crystal & symmetry & case & theory & remark & result & measured \\
\hline
CuAl2-type FeGe2 & - & at p = 9 GPa & PBEsol+DMFT & - & largest lasting moment of a d shell in the paramagnet 0.782 μB; largest instantaneous moment of a d shell 1.812 μB; mass enhancement of the quasiparticles 2.293 & - \\
orthorhombic Ti6HfNb2In3 & Cmmm & (001) plane strained biaxially by +2.4% & PET-OMat-S (machine-learned potential) & - & energy relative to the unstrained cell 6.044 meV/atom; mean in-plane stress, positive in tension 2.293 GPa & - \\
hexagonal NaAcSbH & P-6m2 & -1% uniaxial strain parallel to [0001] & PBEsol & without LO-TO splitting & top optical phonon 901 cm-1 & - \\
pyrite-type MgSe2 & - & - & r2SCAN & - & calculated band gap 2.08 eV & - \\
trigonal LiPd2Ni9 & P-3m1 & fixed LiPd2Cu9 cell & PBEsol & - & lowest optical phonon at the zone centre (negative if imaginary) 95.97 cm⁻¹ & - \\
trigonal Li2Ta2SeS3 & P3m1 & - & HSE06 & - & calculated smallest direct gap 1.738 eV & - \\
BeCu2SnSeS3 & P1 & at 5 GPa & r2SCAN & - & calculated band gap 0.92 eV & - \\
tetragonal K2LiScI6 & I4/m & - & LDA & doubtful: it includes the strain energy of another functional's geometry & energy of formation -1.64 eV/atom & - \\
monoclinic Mg2As2O7 & C2/m & at p = 15 GPa & PBEsol & - & volume 10.6 Å³/atom & Mg2As2O7 (C2/m) at ambient pressure: volume = 11.77 Å³/atom (diffraction) \\
cubic Cu7Ge & Fm-3m & applied [110]–[001] shear of +0.75% & PBEsol & - & electron-phonon coupling constant λ 0.183; electrons' mean free path at 300 K 20.64 nm & - \\
rhombohedral K4CdN2 & R-3m & - & PBEsol & - & mean electron mass 0.31 m_e & - \\
MgZn4SeTe4 & Imm2 & +2.4% uniaxial strain along [001], other dimensions held & r2SCAN & - & static permittivity 10.2 & - \\